First-principles data

* Hf3PdCoSi4 (space group Cm): PBEsol average DOS within approximately ±0.2 eV of the Fermi level 0.487 states/eV per atom
* Cd8S5Se2Te (space group P3m1): PET-OMat-S (machine-learned potential) (remark: without LO-TO splitting) ω_max(Γ) 276 cm^-1
* CoFe3AlZr (space group R3m): r2SCAN (remark: not the ground state; doubtful) average DOS within approximately ±0.4 eV of the Fermi level 0.839 states/eV per atom, largest on-site spin moment 2.233 μ_B
* NbS2 (space group R-3m), +2.4% biaxial strain in the (0001) plane: HSE12s calculated Eg 0.0 eV [lab value: unstrained NbS2 (P63/mmc): band gap = 0 eV (a metal, no gap)]
* W5Si3 (space group I4/mcm): HSEsol calculated Eg 0.0 eV [lab value: band gap = 0 eV (a metal, no gap)]
* GaAlV6 (space group P-4m2), -0.5% biaxial strain in the (001) plane: r2SCAN average DOS within approximately ±0.4 eV of the Fermi level 1.181 states/eV per atom, spin polarization near the Fermi level -12.94 %, largest on-site spin moment 0.648 μ_B
* CaAuAg3 (space group I4mm): PBEsol (remark: without LO-TO splitting) ω_max(Γ) 180 cm^-1
* ScMnPd6 (space group P4/mmm): HSE12s average DOS within approximately ±0.2 eV of the Fermi level 0.475 states/eV per atom, spin polarization near the Fermi level -34.30 %, largest on-site spin moment 4.540 μ_B
* MoHgBa2O6 (space group Fm-3m): MACE-MPA-0 (machine-learned potential) shear modulus (VRH average) 31.46 GPa, E_VRH 85.74 GPa, C11 138.9 GPa, C12 86.81 GPa, C44 35.69 GPa, Voigt-Reuss-Hill Poisson ratio ν_VRH 0.363
* NiSi (space group C2/c): r2SCAN average DOS within approximately ±0.4 eV of the Fermi level 0.338 states/eV per atom, energy relative to the ordered Pmmn structure 133.8 meV atom⁻¹
* GaBN2 (space group P-6m2): rev-vdW-DF2 cell volume per atom 13 Å3/atom
* Al2BaB2O7 (space group Cmcm): r2SCAN electron effective mass 0.46 mₑ
* Fe3YPb2O8 (space group P4/mmm): PET-OMat-S (machine-learned potential) softest optical mode frequency at q = 0 (negative if unstable) -63.62 cm^-1
* V2WTiC4 (space group C2/m): BEEF-vdW E_f -0.5 eV atom⁻¹
* Ni9Pt2Ge (space group I4/mmm), I4/mmm order with 56% unlike pairs: PBEsol total magnetic moment per atom 0.3 μB per atom
* Sc2CI2 (space group P-3m1): vdW-DF3-opt1 cell volume per atom 23 Å3/atom
* Cs2NaLi2Br5 (space group P1), +1.5% uniaxial strain along [100]: PBEsol (remark: doubtful: the cell's symmetry or starting geometry may have kept it from a lower structure) electron effective mass 0.36 mₑ
* C2N2Te (space group Cmce): r2SCAN+D3(BJ) cell volume per atom 22 Å3/atom
* InPt2Cr (space group P4/mmm): MS2 (remark: doubtful: it includes the strain energy of another functional's geometry) E_f -0.4 eV atom⁻¹
* Sn7Au2Ca (space group I4/mmm): r2SCAN+rVV10 average DOS within approximately ±0.2 eV of the Fermi level 0.424 states/eV per atom
* Cu2Sb-type MnAlGe (space group P4/nmm), -0.75% biaxial strain in the (001) plane: r2SCAN average DOS within approximately ±0.2 eV of the Fermi level 0.325 states/eV per atom, spin polarization near the Fermi level 32.80 %, largest on-site spin moment 2.264 μ_B [lab value: unstrained MnAlGe (Cu2Sb type, P4/nmm): ordered moment = 1.7 μB (for Mn, M(I) site)]
* Zn2HgCdTe4 (space group Amm2), Cm order with 46% unlike pairs: MACE-MPA-0+D3(BJ) (machine-learned potential) shear modulus (VRH average) 15.01 GPa, E_VRH 40.58 GPa, maximum zone-centre vibrational frequency of the computational cell 174.6 cm^-1, relative energy vs. the Pm ordering with 46% heteroatomic pairs 6.474 meV atom⁻¹, Voigt-Reuss-Hill Poisson ratio ν_VRH 0.352, longitudinal sound velocity vl (polycrystalline) 3.246 km s⁻¹
* AgV7 (space group I4/mmm): r2SCAN cell volume per atom 14 Å3/atom
* FeCr3Nb2 (space group R-3m): r2SCAN (remark: doubtful) E_f 0.1 eV atom⁻¹
* ZnSb2O6 (space group C2), on the lattice of ZnV2O6: PBEsol (remark: doubtful) average nearest-neighbor distance 1.902 Å, mean Sb-site bond distance (CN = 2) 1.873 Å
* B2GaAl2N5 (space group I-4m2): PET-OMat-S+D3(BJ) (machine-learned potential) E_f -1.0 eV atom⁻¹
* In6N3P2As (space group Pmm2): r2SCAN cell parameter a 3.483 Å, b-axis length 5.235 Å, lattice parameter c 11.23 Å, ρ 7.035 g/cc, average nearest-neighbor distance 2.418 Å
* Pt4Si (space group P4/nmm): r2SCAN (remark: doubtful: it includes the strain energy of another functional's geometry) E_f -0.5 eV atom⁻¹
* TiVO3 (space group Pm-3m): PET-OMat-S (machine-learned potential) (remark: not the ground state) shear modulus (VRH average) 56.14 GPa, E_VRH 153.1 GPa, C11 283.0 GPa, C12 137.7 GPa, C44 47.22 GPa, Voigt-Reuss-Hill Poisson ratio ν_VRH 0.363
* La6FeCoSn2 (space group I4mm): PBEsol cell parameter a 7.336 Å, lattice parameter c 10.37 Å, ρ 7.053 g/cc, average nearest-neighbor distance 2.787 Å, smallest first-neighbour distance of cobalt 2.605 Å, largest Co–ligand distance in the first coordination shell 2.619 Å
* CsLaSe2 (space group R-3m): PBEsol softest optical mode frequency at q = 0 (negative if unstable) 53.02 cm^-1
* GaIr2Ti (space group Fm-3m): AM05 cell volume per atom 14 Å3/atom